Benchmark for SmRuGe (Pnma)

Volume
- calculated, r2SCAN: 19.26 Å³/atom
- expt.: 19.11 Å³/atom (diffraction)